GeTe (space group P63/mmc); DFT-PBEsol (remark: doubtful: the gap is so narrow that the bands may be crossed or inverted); theoretical smallest direct gap: 0.199 eV
Ba2BiNbO6 (space group P4/mmm, No. 123); DFT-PBE; lattice constant a: 4.333 Å; lattice constant c: 8.660 Å; density: 6.868 g/cm³; mean distance to the nearest neighbour: 2.271 Å
calcium difluoride (CaF2) (space group Fm-3m, No. 225), -0.75% axial strain in the [110] direction; PET-OMAD-S (machine-learned potential); energy relative to the unstrained cell: 0.220 meV/atom; uniaxial stress, positive in tension: -0.732 GPa
aluminium tantalate (AlTaO4) (space group C2/c, No. 15); DFT-PBEsol; volume: 9 Å³/atom [experiment: AlTaO4 (C2/m): volume = 11.73 Å³/atom (diffraction)]
TaWN2 (space group Pmm2, No. 25), ordering with Pmm2 symmetry, 17% of pairs unlike; DFT-r2SCAN; density of states within about 0.4 eV of the Fermi level: 0.321 states/eV per atom
TaMoC2 (space group P4/mmm, No. 123), -2% axial strain in the [110] direction; DFT-PBE; lattice constant a: 3.103 Å; lattice constant c: 4.440 Å; density: 11.69 g/cm³; mean distance to the nearest neighbour: 2.168 Å; shortest distance from Ta to its first shell of neighbours: 2.168 Å; longest distance from Ta to its first shell of neighbours: 2.220 Å
ScGaN2 (space group R-3m, No. 166); DFT-PBE; theoretical band gap: 1.5 eV
NaLiTa2O6 (space group R3), +3% uniaxial strain along [1-100]; MACE-MPA-0 (machine-learned potential); volume: 12 Å³/atom
AgCu4PdSn2 (space group R3m); PET-OMat-S (machine-learned potential); formation energy: 0.0 eV/atom
zinc blende cadmium(II) selenide, under biaxial strain of +1% in the (001) plane; r2SCAN+rVV10; hole mass (harmonic mean over directions): 0.213 m_e; energy relative to the unstrained cell: 0.626 meV/atom; mean in-plane stress, positive in tension: 0.383 GPa [experiment: unstrained CdSe (P63mc): hole mass = 0.6 m_e]
carborundum (SiC) (space group Pm, No. 6); DFT-PBE; shortest distance from Si to another atom: 1.916 Å
AlBP2 (space group P3m1), -1% biaxial strain in the (0001) plane; DFT-r2SCAN; electron effective mass: 0.41 m_e
VPt2Se6 (space group C2/m); r2SCAN+rVV10; volume: 21 Å³/atom
Bi7Br3 (space group C2/m), on the lattice of Sb7Br3; PBE+D3(BJ); theoretical band gap: 0.0 eV
Ti2SnSiO8 (space group Pmmm, No. 47), P = 4 GPa; vdW-DF-C09; electron effective mass: 0.79 m_e
IrCo3Si4 (space group R3, No. 146), under biaxial strain of -2% in the (0001) plane; GFN1-xTB (tight binding); energy relative to the unstrained cell: 8.503 meV/atom; mean in-plane stress, positive in tension: -5.619 GPa
Ge2CSe6 (space group C222, No. 21), P = 1.5 GPa; DFT-PBE; lattice constant a: 6.312 Å; lattice constant b: 12.22 Å; lattice constant c: 6.909 Å; density: 3.933 g/cm³; mean distance to the nearest neighbour: 2.181 Å; shortest distance from C to its first shell of neighbours: 2.005 Å
GeHfO4 (space group P2_1/m, No. 11), +3% axial strain in the [100] direction; DFT-PBE; electron effective mass: 0.72 m_e
NiAgCu4 (space group R-3m, No. 166); vdW-DF-cx (remark: doubtful: it relaxed to a cell whose proportions differ from the given one's by over 8%); volume: 15 Å³/atom
bcc copper, P = 9 GPa; rSCAN; density of states within about 0.2 eV of the Fermi level: 0.279 states/eV per atom; mean Fermi velocity: 11.66 10⁵ m/s
BiScO3 (space group P4mm), at 5 GPa; HSEsol; theoretical smallest direct gap: 3.596 eV
CdTi4P4S (space group I4/mmm, No. 139); MACE-MPA-0 (machine-learned potential); volume: 19 Å³/atom
w-boron nitride, +3% axial strain in the [0001] direction; DFT-PBEsol; mean transverse strain: -0.152 %
ZnGeO2 (space group P4/nmm, No. 129); rVV10 (remark: without LO-TO splitting); highest zone-center phonon: 573 cm-1
SiGe2C (space group P-4m2), +1.5% uniaxial strain along [100], other dimensions held; PET-MAD-S 1.6 (machine-learned potential) (remark: without LO-TO splitting); highest zone-center phonon: 576 cm-1
beta-cristobalite silicon dioxide (space group Fd-3m, No. 227), +3.6% axial strain in the [001] direction; DFT-PBE; energy relative to the unstrained cell: 5.287 meV/atom; uniaxial stress, positive in tension: 2.933 GPa
CuAl3 (space group C2/m, No. 12); DFT-PBEsol; lowest optical phonon at the zone centre (negative if imaginary): 102.8 cm⁻¹
ZrTaGe2 (space group P4/mmm, No. 123); DFT-PBEsol; formation energy: -0.4 eV/atom
ReWS2Se2 (space group P-6m2, No. 187), uniaxial [1-100] strain of +2%, laterally clamped; PBE+D3(BJ); density of states at the Fermi level: 0.482 states/eV per atom; energy relative to the unstrained cell: 3.724 meV/atom; uniaxial stress, positive in tension: 3.481 GPa
arsenic(III) selenide (As2Se3), two-dimensional crystal, uniaxial strain of +2.4% parallel to the shortest primitive vector; DFT-PBEsol; ionization potential: 5.3 eV
α-gallia (space group R-3c, No. 167), under biaxial strain of -2.4% in the (0001) plane; GFN1-xTB (tight binding); volume: 10 Å³/atom [experiment: unstrained Ga2O3 (C2/m): volume = 10.44 Å³/atom (273 K, diffraction)]
AlScO3 (space group C2/m); DFT-PBEsol; volume: 11 Å³/atom [experiment: AlScO3 (Pnma): volume = 9.30 Å³/atom (293 K, diffraction)]